Computed values

HfN in #194
functional: LDA
density of states within about 0.2 eV of the Fermi level: 0.380 states/eV per atom

HfSi5N8 in #82, -1.6% [001] uniaxial strain
functional: PBEsol
energy relative to the unstrained cell: 1.106 meV/atom
uniaxial stress, positive in tension: -2.007 GPa

KCl, at 2 gigapascals
functional: r2SCAN
melting point: 1219 K
experimental value: KCl (sylvite, Fm-3m) at ambient pressure: melting point = 776 °C

Mg3Zn5O8 in #156
functional: PBEsol
mean electron mass: 0.24 electron masses

CoNiGe2 in #31
functional: PET-OMat-S (machine-learned potential)
energy of formation: -0.3 eV per atom

RuIr2NbO8 in #35, -1.6% [001] uniaxial strain
functional: PBE
longest distance from Ru to its first shell of neighbours: 2.005 Å
mean transverse strain: 0.626 %

MAX-phase Mo2GaC, -1.2% biaxial strain parallel to (11-20)
functional: r2SCAN
computed band gap: 0.0 eV
experimental value: unstrained Mo2GaC (P63/mmc): band gap = 0 eV (a metal, no gap)

ScGa3Al4N8 in #8
functional: LDA
hole mass (harmonic mean over directions): 1.357 m_e

rutile SnO2, Imma symmetry before relaxation
functional: PET-MAD-S 1.6 (machine-learned potential)
volume: 12 Å³ per atom
experimental value: volume = 11.91 Å³/atom (diffraction)

Hg2ZnSTe2 in #44
functional: Stillinger-Weber (force field)
volume: 29 Å³ per atom

Nb3VO8 in #10, -4.5% biaxial strain parallel to (001)
functional: PBE
density of states within about 0.4 eV of the Fermi level: 0.423 states/eV per atom
spin polarisation near the Fermi level: 34.60 %
largest spin moment on one atom: 1.623 μB
energy relative to the unstrained cell: 37.10 meV/atom
mean in-plane stress, positive in tension: -11.46 GPa

TaW2MoSe8 in #25, +2% biaxial strain parallel to (010)
functional: GFN1-xTB (tight binding)
density of states within about 0.4 eV of the Fermi level: 0.288 states/eV per atom
energy relative to the unstrained cell: 8.445 meV/atom
mean in-plane stress, positive in tension: 3.476 GPa

GeSiO4 in #216, at 5 gigapascals
functional: r2SCAN
lowest optical phonon at the zone centre (negative if imaginary): -171.6 cm⁻¹

Cd6Se5Te in #146, +2% [0001] uniaxial strain
functional: PBE0@PBE
computed band gap: 2.1 eV

In3GaTe4 in Cm
functional: PET-OMAD-S+D3(BJ) (machine-learned potential)
remark: without LO-TO splitting
top optical phonon: 238 cm⁻¹

WZ InP
functional: PBEsol
shear modulus (Hill average): 31.96 GPa
Young's modulus (Hill average): 82.66 GPa
elastic constant C11: 113.0 GPa
elastic constant C12: 49.00 GPa
elastic constant C13: 36.43 GPa
experimental value: InP (F-43m): shear modulus = 33 GPa, Young's modulus = 86 GPa

cubic NaTaO3 in Pm-3m, at 8 GPa
functional: r2SCAN+D3(BJ)-ATM+SOC
computed band gap: 2.8 eV
experimental value: NaTaO3 (orthorhombic, Pnma) at ambient pressure: band gap = 4.1 eV (direct)

TaS2, 2D form, +2% in-plane biaxial strain
functional: PBE
density of states within about 0.2 eV of the Fermi level: 0.573 states/eV per atom
energy relative to the unstrained cell: 8.362 meV/atom
mean in-plane stress, positive in tension: 2.102 N/m

Ga4TeSe2S in R3m, -2.25% uniaxial strain along [11-20], other dimensions held
functional: PBE+D3(BJ)
mean distance to the nearest neighbour: 2.453 Å
shortest distance from S to its first shell of neighbours: 2.391 Å
longest distance from S to its first shell of neighbours: 2.412 Å

LiCu3Al4O8 in #5, -1.5% biaxial strain parallel to (010)
functional: PBEsol
energy relative to the unstrained cell: 3.350 meV/atom
mean in-plane stress, positive in tension: -2.961 GPa

Li4CuAsF3 in #191, +0.75% [0001] uniaxial strain
functional: PET-OMat-S (machine-learned potential)
volume: 13 Å³ per atom

Sb in #225
functional: LDA
density of states at the Fermi level: 0.690 states/eV per atom
mean Fermi velocity: 14.07 10⁵ m/s

Sc5Al3N8 in #12
functional: PET-OMat-S (machine-learned potential)
energy of formation: -1.6 eV per atom

MoVS4 in P-3m1, -1% uniaxial strain along [1-100]
functional: LDA
density of states within about 0.4 eV of the Fermi level: 0.388 states/eV per atom
largest spin moment on one atom: 0.000 μB

zinc-blende InN, uniaxial ε_[110] = +3%, ε⊥ = 0
functional: PET-OMat-S (machine-learned potential)
energy relative to the unstrained cell: 9.312 meV/atom
uniaxial stress, positive in tension: 5.992 GPa

CoNiZnSn in #99, +2.4% biaxial strain parallel to (001)
functional: PBEsol
density of states within about 0.2 eV of the Fermi level: 0.616 states/eV per atom
spin polarisation near the Fermi level: 4.62 %
largest spin moment on one atom: 0.625 μB

HfTi3AlN3 in #164, -0.5% [0001] uniaxial strain
functional: PBE
volume: 12 Å³ per atom

InBP2 in #160, +2.4% biaxial strain parallel to (0001)
functional: PBEsol
lattice constant a: 3.716 Å
lattice constant c: 18.60 Å
density: 4.202 g/cm³
mean distance to the nearest neighbour: 2.133 Å
shortest distance from P to its first shell of neighbours: 1.933 Å
longest distance from P to its first shell of neighbours: 2.224 Å

Bi3SbS3Te3, 2D form, -1% in-plane biaxial strain
functional: PBE+D3
mean electron mass: 0.13 electron masses

LiYSeTe in P3m1
functional: PBEsol
elastic constant C33: 73.40 GPa
elastic constant C44: 19.10 GPa
Poisson's ratio (Hill average): 0.245
longitudinal speed of sound in a polycrystal: 3.802 km/s
transverse speed of sound in a polycrystal: 2.208 km/s
elastic Debye temperature: 249.0 K

ZrCr4Si2 in P42/mnm
functional: PBE
energy of formation: -0.3 eV per atom

SiGe in #156
functional: Tersoff (force field)
volume: 21 Å³ per atom